B₄HfY (P6/mmm) by HSE06 -> density of electronic states g(E) within roughly 0.2 eV on either side of the Fermi level 0.182 states/eV per atom, G_Hill 220.6 GPa, VRH Young's modulus 491.2 GPa, elastic constant C11 526.9 GPa, elastic constant C12 40.32 GPa, elastic constant C13 86.55 GPa
GaTaV (Imma), +1% (100) biaxial strain by HSE06 -> density of electronic states g(E) within roughly 0.2 eV on either side of the Fermi level 0.493 states/eV per atom, strain energy per atom 3.687 meV atom⁻¹, mean in-plane stress σ_∥ (positive = tensile) 3.742 GPa
CuIr₂Ta (I4/mmm), +1.6% (001) biaxial strain by HSE06 -> density of electronic states g(E) within roughly 0.2 eV on either side of the Fermi level 0.291 states/eV per atom, Fermi velocity averaged over the Fermi surface 8.317 10⁵ m/s, strain energy per atom 4.117 meV atom⁻¹, mean in-plane stress σ_∥ (positive = tensile) 2.686 GPa
Heusler InMnPd₂, +0.75% (001) biaxial strain by HSE06 -> density of electronic states g(E) within roughly 0.2 eV on either side of the Fermi level 0.338 states/eV per atom, spin polarisation near the Fermi level -12.76 %, largest single-site spin moment (m_max) 4.532 μB, strain energy per atom -0.077 meV atom⁻¹, mean in-plane stress σ_∥ (positive = tensile) 0.310 GPa; vs observed: unstrained InMnPd2 (Fm-3m): ordered moment = 4.3 μB (for Mn, by neutron diffraction)
CoPt8 (I4/mmm), +0.75% biaxial strain in the (001) plane by GGA-PBEsol -> density of electronic states g(E) within roughly 0.2 eV on either side of the Fermi level 1.374 states/eV per atom, spin polarisation near the Fermi level -33.69 %, largest single-site spin moment (m_max) 2.127 μB, strain energy per atom 1.523 meV atom⁻¹, mean in-plane stress σ_∥ (positive = tensile) 2.070 GPa
Lu4O (Pm-3m) by r²SCAN -> density of electronic states g(E) within roughly 0.2 eV on either side of the Fermi level 1.266 states/eV per atom
InBPAs (Pmm2) by WC -> density of electronic states g(E) within roughly 0.2 eV on either side of the Fermi level 0.206 states/eV per atom
AlC₂Hf₄Ru (P6̄m2) by vdW-DF3-opt2 -> density of electronic states g(E) within roughly 0.2 eV on either side of the Fermi level 0.539 states/eV per atom
Co₃PtSc₂ (R3̄m) by GGA-PBEsol -> density of electronic states g(E) within roughly 0.2 eV on either side of the Fermi level 0.868 states/eV per atom, spin polarisation near the Fermi level -34.17 %, G_Hill 72.49 GPa, VRH Young's modulus 190.0 GPa, elastic constant C11 273.1 GPa, elastic constant C12 139.9 GPa
Al₄Ni₂TaTi (Pmm2), -1% uniaxial deformation along [001] by HSE06 -> density of electronic states g(E) within roughly 0.2 eV on either side of the Fermi level 0.366 states/eV per atom, strain energy per atom 0.861 meV atom⁻¹, uniaxial tensile stress (negative in compression) -2.119 GPa
InSc₂Se (R3m) by LDA -> density of electronic states g(E) within roughly 0.2 eV on either side of the Fermi level 0.641 states/eV per atom, Fermi velocity averaged over the Fermi surface 3.380 10⁵ m/s
Ti2N (P-3m1) by GGA-PBEsol -> density of electronic states g(E) within roughly 0.2 eV on either side of the Fermi level 1.079 states/eV per atom, Fermi velocity averaged over the Fermi surface 2.101 10⁵ m/s
Ti3Sn (Cmcm) by HSE06 -> density of electronic states g(E) within roughly 0.2 eV on either side of the Fermi level 0.608 states/eV per atom
Mn₂OsSi (Pmmm), (100)-plane biaxial strain: +2.4%, cell clamped out of plane by LDA (remark: doubtful) -> density of electronic states g(E) within roughly 0.2 eV on either side of the Fermi level 0.639 states/eV per atom, Fermi velocity averaged over the Fermi surface 2.407 10⁵ m/s, spin polarisation near the Fermi level 74.10 %, largest single-site spin moment (m_max) 2.572 μB
CrSnO2 (P63/mmc), +0.75% biaxial strain in the (11-20) plane by r²SCAN+rVV10 -> density of electronic states g(E) within roughly 0.2 eV on either side of the Fermi level 0.101 states/eV per atom, spin polarisation near the Fermi level 4.72 %, largest single-site spin moment (m_max) 2.624 μB, strain energy per atom 1.230 meV atom⁻¹, mean in-plane stress σ_∥ (positive = tensile) 2.101 GPa
Ir₂Sn₂Zn (P3̄m1) by r²SCAN -> density of electronic states g(E) within roughly 0.2 eV on either side of the Fermi level 0.353 states/eV per atom
Y3AgZn2 (P-3m1) by r²SCAN+SOC -> density of electronic states g(E) within roughly 0.2 eV on either side of the Fermi level 0.762 states/eV per atom
CaCu₂Ga₂Sc (P3̄m1) by r²SCAN -> density of electronic states g(E) within roughly 0.2 eV on either side of the Fermi level 0.412 states/eV per atom
BaNi3 (R-3m), +2% uniaxial strain along [0001] by r²SCAN -> density of electronic states g(E) within roughly 0.2 eV on either side of the Fermi level 0.832 states/eV per atom, Fermi velocity averaged over the Fermi surface 3.133 10⁵ m/s, strain energy per atom 2.958 meV atom⁻¹, uniaxial tensile stress (negative in compression) 2.440 GPa
Cu5SbTe2 (I4/mmm) by rVV10 -> density of electronic states g(E) within roughly 0.2 eV on either side of the Fermi level 0.406 states/eV per atom, G_Hill 17.75 GPa, VRH Young's modulus 47.13 GPa, elastic constant C11 82.75 GPa, elastic constant C12 37.07 GPa, elastic constant C13 31.87 GPa
BaIrRhO6 (P312), -1% uniaxial strain along [0001] by GGA-PBEsol -> density of electronic states g(E) within roughly 0.2 eV on either side of the Fermi level 0.653 states/eV per atom, strain energy per atom 0.349 meV atom⁻¹, uniaxial tensile stress (negative in compression) -0.752 GPa
ZrTa2CN2 (I4mm) by r²SCAN -> density of electronic states g(E) within roughly 0.2 eV on either side of the Fermi level 0.280 states/eV per atom, direction-averaged ω_p 7.665 eV, in-plane Drude plasma frequency 9.259 eV, Drude plasma energy ħω_p along the c axis 2.188 eV, ρ_0λ averaged over transport directions 8.348 10⁻¹⁶ Ω m², ρλ perpendicular to the c-axis 5.771 10⁻¹⁶ Ω m²
GeSi₃V₂W₂ (Pm), in the W₂Ti₂Si₃Ge lattice by LDA -> density of electronic states g(E) within roughly 0.2 eV on either side of the Fermi level 0.738 states/eV per atom
GePbSi₂Sn₄ (Cm), +3% (001) biaxial strain by rev-vdW-DF2 -> density of electronic states g(E) within roughly 0.2 eV on either side of the Fermi level 0.180 states/eV per atom, strain energy per atom 11.61 meV atom⁻¹, mean in-plane stress σ_∥ (positive = tensile) 1.910 GPa